Simulation summary

Co2FeGa (Fm-3m) by LDA => bulk modulus B 236 GPa
ordered PbSe0.8Te0.2 (P-6m2) by r2SCAN (remark: doubtful: it includes the strain energy of another functional's geometry) => E_form -0.50 eV atom⁻¹
SrCaIrGaO6 (Cm), +1% uniaxial strain along [001] by SevenNet-l3i5 (machine-learned potential) => strain energy per atom 0.702 meV/atom, uniaxial stress (+ tensile, − compressive) 1.873 GPa
Rb2PdHg2Cl8 (C2/m) by WC (remark: doubtful: it relaxed to a cell whose proportions differ from the given one's by over 8%) => atomic volume 25.2 Å³/atom [expt.: volume = 27.85 Å³/atom (diffraction)]
Fe6AlSi (P4/mmm) by HSE06 (remark: doubtful: it relaxed to a cell whose proportions differ from the given one's by over 8%) => atomic volume 12.6 Å³/atom
In2Ga2BAs5 (R3m), -4.5% biaxial strain in the (0001) plane by PBEsol => atomic volume 21.5 Å³/atom
NbNO2F6 (C2/m), at 1 GPa by HSE06+D3(BJ) => theoretical E_gap 6.00 eV
Ga4NAs2P (R3m), at 5 GPa by PBEsol => N(E) within ~0.2 eV of EF 0.067 states/eV per atom